Task: estimate the VASP (PBEsol with hybrid band edges) result for Cu2O, doped with 10^15 cm⁻³ N, grown at 900 °C with anion share 0.
Answer: log₁₀(p/cm⁻³) 16.42 and log₁₀(compensating charge density/cm⁻³) 18.88

Q: What does DFT-r2SCAN give for Rb26Si6O25 (P3, trigonal)?
A: The E_form is -2.06 eV/atom.

Q: What does r2SCAN+rVV10 give for ScTaF8 (Pm-3m, cubic)?
A: The E_form is -3.64 eV/atom.

Task: estimate the VASP (PBEsol with hybrid band edges) result for SiC (polytype 4H, dopant Al, dopant concentration 10^19.35/cm³, growth temp. 1250 °C, anion share 1).
Answer: log₁₀(p/cm⁻³) 16.82, log₁₀(compensating charge density/cm⁻³) 16.83 and thermodynamic supersaturation 0.364 eV

Task: estimate the DFT-PBE result for YTiSi (P4/nmm).
Answer: volumetric mass density 4.43 g/cc, decomposition energy (negative if stable) -8 meV atom⁻¹, cohesive energy of the solid 5.36 eV/atom and total DOS at the Fermi energy 0.84 per eV per atom

Q: What does DFT-HSE06 give for WOSe2 (P4/nbm, tetragonal)?
A: The calculated direct gap E_g^dir is 0.97 eV.

Q: What does DFT-r2SCAN give for Mg4CdO5 (C2/m)?
A: The volume is 10.1 Å³/atom.

Task: estimate the DFT-r2SCAN result for Ac4(AsO3)3(AsO4) (P1, triclinic).
Answer: calculated E_g 4.29 eV

Task: estimate the DFT code (r2SCAN) result for GaAs, doped with 10^19.3 cm⁻³ Zn, grown at 1000 °C with anion share 0.68 (remark: in holes, at the solubility limit).
Answer: log10 doping limit (cm⁻³) 20.82

Q: What does DFT-r2SCAN give for a (110) slab of AlSi3C4 (P-43m, cubic)?
A: The surface formation energy is 2.50 J/m2.

Task: estimate the DFT-r2SCAN result for β-GaO(OH) (Pmn21).
Answer: E_form -1.71 eV/atom
Experimentally, GaO(OH) (Pnma) has a formation enthalpy of -705.1 kJ/mol (powder, from solubility measurements and heat-capacity entropy).

Task: estimate the DFT-r2SCAN result for Be2P2O7 (Pmn21).
Answer: E_form -2.62 eV/atom

Q: What does r2SCAN+rVV10 give for a (021) slab of BaAu2O4 (Cmmm, orthorhombic)?
A: The surface formation energy is 0.48 J/m2.

Q: What does HSE06+D3 give for Li2PdCl6 (P-1, triclinic)?
A: The volume is 20.6 Å³/atom.

Task: estimate the DFT-r2SCAN result for CaMg2Pt (Cmcm, orthorhombic).
Answer: volume 22.7 Å³/atom

Task: estimate the DFT-r2SCAN result for the (001) surface of ThHfAs (I4/mmm).
Answer: surface formation energy 1.10 J/m2

Task: estimate the r2SCAN+D4 result for Bi2AcO4I (P4/mmm, tetragonal).
Answer: net spin moment 0.00 μ_B/atom

Task: estimate the VASP (PBEsol) result for GaSb–AlSb alloy (40% AlSb) doped with Zn to 10^19.5 cm⁻³, grown at 450 °C, anion share 0.5 and a hydrogen partial pressure of 10^−3 bar, with a post-growth anneal at 350 °C.
Answer: log₁₀(p/cm⁻³) 19.50, thermal ionisation energy of the acceptor 0.0184 eV, log₁₀(compensating charge density/cm⁻³) 12.49 and thermodynamic supersaturation -0.326 eV

Q: What does DFT-r2SCAN give for a (010) slab of aluminum tantalate (P2/c, monoclinic)?
A: The surface formation energy is 1.17 J/m2.

Q: What does DFT-PBE give for B2 PdBe (Pm-3m)?
A: The E_form is -0.58 eV/atom.

Task: estimate the DFT-r2SCAN result for β-nickel diarsenide.
Answer: volumetric mass density 7.10 g/cc, decomposition energy (negative if stable) -55 meV atom⁻¹, cohesive energy of the solid 3.74 eV/atom and total DOS at the Fermi energy 0.39 per eV per atom
Measurements on it find a density of 7.1 g/cm³ (rammelsbergite, specific gravity).

Task: estimate the DFT-r2SCAN result for AcIrGaSn2 (P4/nmm, tetragonal).
Answer: E_form -0.62 eV/atom

Q: What does r2SCAN+rVV10 give for Na3ScBr6 (R-3, rhombohedral)?
A: The E_form is -1.84 eV/atom.

Task: estimate the r2SCAN+rVV10 result for Pb2(BO3)Br (P321, trigonal).
Answer: electron effective mass 0.89 m₀

Q: What does our DFT code (PBEsol) give for GaN: GaN with 1 C, 1 Si and 2 H added, and 1 Ga removed, in charge state +2, structure f59906?
A: The ΔE vs. initial structure is -4.45 eV.

Task: estimate the learned potential, on a structure that it relaxed and DFT didn't result for the (001) surface of VMoOsRh (P2/m).
Answer: ΔE_ads of H* (MLFF energy, MLFF-optimised geometry) -0.82 eV, ΔE_ads of N* (MLFF energy, MLFF-optimised geometry) -0.96 eV and adsorption energy of H relative to that of N from a machine-learned potential (structures relaxed with the same potential) 0.15 eV

Q: What does DFT-r2SCAN give for PtPb (P6_3/mmc, hexagonal)?
A: The volumetric mass density is 14.97 g/cc, the decomposition energy (negative if stable) is -59 meV atom⁻¹, the cohesive energy of the solid is 4.56 eV/atom and the total DOS at the Fermi energy is 0.47 per eV per atom.

Q: What does DFT-PBE give for a (101) slab of PtGaSi (P4/nmm, tetragonal)?
A: The adsorption energy of atomic hydrogen calculated with the PBE functional is -0.23 eV, the energy of adsorption of CO calculated with the Perdew–Burke–Ernzerhof functional is -0.54 eV and the atomic hydrogen adsorption energy minus CO adsorption energy calculated with the PBE functional is 0.31 eV.

Q: What does DFT-r2SCAN give for a (311) slab of Hf2ReOs (Fm-3m, cubic) (another cut)?
A: The surface formation energy is 2.77 J/m2.

Task: estimate the DFT-HSE06 result for Mg2PoTe (I-42d, tetragonal).
Answer: calculated direct gap E_g^dir 2.53 eV

Q: What does r2SCAN+rVV10 give for a (110) slab of ThCoSi3 (I4mm, tetragonal) (no spin)?
A: The surface formation energy is 1.79 J/m2.

Q: What does DFT-r2SCAN give for a (11-20) slab of LaNiZn4 (P-6m2, hexagonal) (no spin)?
A: The WF is 3.80 eV.